formula & space group & case & functional & remark & result & measured \\
\hline
CaNiAs$_2$O$_7$ & P$\bar{1}$ & temperature: 300 & HSE & without scattering by spins & lattice thermal conductivity along the most conductive direction at 300 K from the Boltzmann transport equation with HSE06 2.08 W/m-K; Tr(κ$_L$)/3 of the isotope-pure crystal at 300 K from the phonon Boltzmann equation with HSE06 1.76 W/m-K; HSE06 lattice thermal conductivity in the a direction at 300 K from the phonon BTE 1.93 W/m-K; HSE06-BTE κ$_l$ ∥ b at 300 K 1.49 W/m-K; κ$_L$ along c at 300 K (HSE06, phonon BTE) 1.79 W/m-K & - \\
Sc$_2$Si$_2$O$_7$ & P2$_1$/c & temperature: 300 & HSE & - & lattice thermal conductivity along the most conductive direction at 300 K from the Boltzmann transport equation with HSE06 8.66 W/m-K; Tr(κ$_L$)/3 of the isotope-pure crystal at 300 K from the phonon Boltzmann equation with HSE06 7.82 W/m-K; four-phonon scattering fraction for heat-carrying phonons at 300 K (BTE, HSE06) 9.4 %; mean free path above which phonons carry half of the heat at 300 K (Boltzmann transport, HSE06) 49.0 nm; HSE06 lattice thermal conductivity in the a direction at 300 K from the phonon BTE 7.77 W/m-K; HSE06-BTE κ$_l$ ∥ b at 300 K 7.47 W/m-K & Sc2Si2O7 (C2/m): thermal conductivity = 9.3 W/(m K) (polycrystal, 295 K, steady-state thermoreflectance) \\
CaLaAl$_3$O$_7$ (calcium lanthanum aluminum oxide) & P2$_1$ & - & HSE & - & lattice thermal conductivity along the most conductive direction at 300 K from the Boltzmann transport equation with HSE06 1.98 W/m-K & - \\
Sr$_2$Zn$_2$As$_3$ (strontium zinc arsenide) & C2/m & - & HSE & - & lattice thermal conductivity along the most conductive direction at 300 K from the Boltzmann transport equation with HSE06 2.76 W/m-K & - \\